r²SCAN+U run on Ge₂V₂O₇ [C2/c] finished: volume = 12.7 Å³/atom
r²SCAN+rVV10 run on MgGa2SiAs4 [I-42m] finished: volume = 22.9 Å³/atom
DFT-HSE06 run on GdInO₃ [P6₃cm] finished: volume = 14.4 Å³/atom; vs experiment: volume 14.27 Å³/atom (273 K, diffraction)
DFT-r2SCAN run on Y₃Ag [Pnma] finished: volume = 29.1 Å³/atom
r²SCAN+rVV10 run on Sn₅Se₆ [C2/m], non-spin-polarized finished: volume = 29.9 Å³/atom
r²SCAN+rVV10 run on ordered AlSb₀.₂₅As₀.₇₅ [P4̄3m] finished: volume = 24.3 Å³/atom
r²SCAN+rVV10 run on CaSb₂F₈ [C2] finished: volume = 14.7 Å³/atom
r²SCAN+rVV10 run on VTe [P4/nmm] finished: volume = 25.4 Å³/atom; vs experiment: VTe (P63/mmc): volume 20.61 Å³/atom (diffraction)
DFT-r2SCAN run on Ti2CrRh [P4/mmm] finished: volume = 14.4 Å³/atom
revTPSS run on Au [Fm-3m] finished: volume = 17.0 Å³/atom; vs experiment: volume 16.88 Å³/atom (293 K, diffraction)
DFT-r2SCAN run on CaFe2O4-type SrY₂O₄ finished: volume = 14.6 Å³/atom; vs experiment: volume 14.58 Å³/atom (diffraction)
r²SCAN+rVV10 run on SrCd₂As₂ [P3̄m1] finished: volume = 25.4 Å³/atom
r²SCAN+U run on tetragonal PbVO₃ finished: volume = 13.7 Å³/atom; vs experiment: volume 13.53 Å³/atom (300 K, diffraction)
DFT-r2SCAN run on Cu, non-spin-polarized finished: volume = 11.4 Å³/atom; vs experiment: Cu (Fm-3m): volume 11.81 Å³/atom (diffraction)
DFT-r2SCAN run on Ca₂RuO₄ [P2₁/c] finished: volume = 12.6 Å³/atom; vs experiment: Ca2RuO4 (Pbca): volume 12.69 Å³/atom (diffraction)
r²SCAN+rVV10 run on V2Te3 [R-3c] finished: volume = 24.8 Å³/atom